Calculated properties

formula & space group & system & theory & result & measured \\
\hline
TcRh2H2 & I4/mmm & - & r2SCAN meta-GGA & formation energy -0.03 eV per atom & - \\
ZrNbP & Pnma & - & r2SCAN meta-GGA & volume 17.1 Å³ per atom & volume = 17.08 Å³/atom (diffraction) \\
KNbOBr4 & C2 & - & derived from a switching path (energies and Berry phases in r2SCAN+rVV10) & ideal switching field over the depolarising field P/ε0 3.04 %; depth of the polar well as a share of the barrier 100 % & - \\
tetragonal TlInPb$_{2}$ & P4/mmm & - & r2SCAN meta-GGA & volume 29.7 Å³ per atom & - \\
tetragonal Cd$_{2}$SnSiAs$_{4}$ & I$\bar{4}$ & - & r2SCAN+rVV10 & magnetic moment 0.00 μB per atom & - \\
triclinic Na$_{5}$Ir$_{2}$HF$_{12}$ & P1 & - & r2SCAN meta-GGA & density 4.78 g/cm³; energy above competing phases 61 meV/atom; cohesive energy 3.92 eV/atom & - \\
Li2UCl6 & P-31m & - & r2SCAN meta-GGA & volume 23.7 Å³ per atom & - \\
monoclinic In$_{2}$Se$_{2}$S & Cc & - & r2SCAN+rVV10 with independent particles and r2SCAN+rVV10's gap & electronic permittivity by independent particles 7.01; spread of the onset of absorption between polarisations 0.33 eV & - \\
tetragonal YAu$_{2}$ & I4/mmm & - & r2SCAN meta-GGA & formation energy -0.93 eV per atom & formation enthalpy = -253.8 kJ/mol (high-temperature direct synthesis calorimetry) \\
cubic SrPdSi & P2$_{1}$3 & - & DFT (PBEsol) & phonon-limited resistivity at 300 K along the best direction 31.39 μΩ cm; ratio of the highest to the lowest resistivity by direction 1.00; phonon-limited resistivity at 77 K by Ziman's formula 5.06 μΩ cm; rise of the phonon-limited resistivity with temperature at 300 K 0.37 % per K; Drude lifetime of the electrons at 300 K 25.2 fs; plasma energy in PBEsol 2.49 eV & - \\
orthorhombic antiperovskite Ba$_{3}$SiO & - & - & HSE06 hybrid DFT & computed band gap 0.70 eV & band gap = 0.62 eV (orthorhombic inverse perovskite, ceramic, 300 K, diffuse reflectance) \\
rhombohedral BaAl$_{2}$O(BO$_{3}$)$_{2}$ & R32 & - & DFT (PBEsol) & volume 14.8 Å³ per atom & - \\
cubic OsPo$_{2}$ & Pa$\bar{3}$ & temperature: 300 & Boltzmann equation in PET-MAD, on a structure that the potential relaxed and DFT didn't & mean lattice thermal conductivity at 300 K by the Boltzmann equation in a learned potential 11.07 W/(m K); lattice thermal conductivity in its best direction at 300 K by the Boltzmann equation in a learned potential 11.07 W/(m K); lattice thermal conductivity in its worst direction at 300 K by the Boltzmann equation in a learned potential 11.07 W/(m K); ratio of the best direction's lattice thermal conductivity to the worst's at 300 K by the Boltzmann equation in a learned potential 1.00; mean lattice thermal conductivity with one isotope of each element at 300 K by the Boltzmann equation in a learned potential 11.12 W/(m K); mean width of the phonons, as a share of their frequency, at 300 K by the Boltzmann equation in a learned potential 0.4 % & - \\
orthorhombic LuNbCo$_{2}$Ge$_{4}$ & Immm & - & r2SCAN meta-GGA & formation energy -0.41 eV per atom & - \\
monoclinic Ca$_{2}$MgMoO$_{6}$ & P2$_{1}$/c & - & r2SCAN+U & volume 11.5 Å³ per atom & - \\
hexagonal CaZnPCl & P6$_{3}$mc & - & HSE06 hybrid DFT & volume 23.0 Å³ per atom & - \\